Computed values

## hexagonal Mg3Pd2CuGa3 (P-62m)
DFT-r2SCAN results
ab-plane electron-phonon resistivity at 300 K: 16.15 μΩ·cm
e-ph resistivity at 300 K (I ∥ c): 17.01 μΩ·cm
EPC constant λ: 0.499
average distance an electron travels between collisions at 300 K: 8.765 nm

## hexagonal LiMg (P-6m2)
DFT-PBEsol results
ab-plane electron-phonon resistivity at 300 K: 9.176 μΩ·cm
e-ph resistivity at 300 K (I ∥ c): 11.92 μΩ·cm
EPC constant λ: 0.458

## PtNiCuAl3 (P3m1)
DFT-r2SCAN results
ab-plane electron-phonon resistivity at 300 K: 8.248 μΩ·cm
e-ph resistivity at 300 K (I ∥ c): 12.59 μΩ·cm
EPC constant λ: 0.309
average distance an electron travels between collisions at 300 K: 16.73 nm

## tetragonal NbNi2Al (P4/mmm), fixed NbPd2Al cell
DFT-PBEsol results
ab-plane electron-phonon resistivity at 300 K: 21.77 μΩ·cm
e-ph resistivity at 300 K (I ∥ c): 34.97 μΩ·cm
EPC constant λ: 0.569
average distance an electron travels between collisions at 300 K: 4.113 nm
experiment: unstrained NbNi2Al (Fm-3m): electron–phonon coupling constant 0.52 (by McMillan's formula, McMillan formula)

## hexagonal ScAl2B6 (P6/mmm)
DFT-r2SCAN results
ab-plane electron-phonon resistivity at 300 K: 22.46 μΩ·cm
e-ph resistivity at 300 K (I ∥ c): 5.859 μΩ·cm
EPC constant λ: 0.437
average distance an electron travels between collisions at 300 K: 12.73 nm

## tetragonal Sc3BC3 (P4/mmm)
DFT-PBEsol results
ab-plane electron-phonon resistivity at 300 K: 28.15 μΩ·cm
e-ph resistivity at 300 K (I ∥ c): 27.67 μΩ·cm
EPC constant λ: 0.323
average distance an electron travels between collisions at 300 K: 6.996 nm

## hexagonal Ta2RuAl3 (P63/mmc)
DFT-r2SCAN results
ab-plane electron-phonon resistivity at 300 K: 70.50 μΩ·cm
e-ph resistivity at 300 K (I ∥ c): 46.46 μΩ·cm
EPC constant λ: 0.640
average distance an electron travels between collisions at 300 K: 2.696 nm

## MgNi (R-3m)
DFT-PBEsol results
ab-plane electron-phonon resistivity at 300 K: 21.45 μΩ·cm
e-ph resistivity at 300 K (I ∥ c): 12.77 μΩ·cm
EPC constant λ: 0.405
average distance an electron travels between collisions at 300 K: 6.935 nm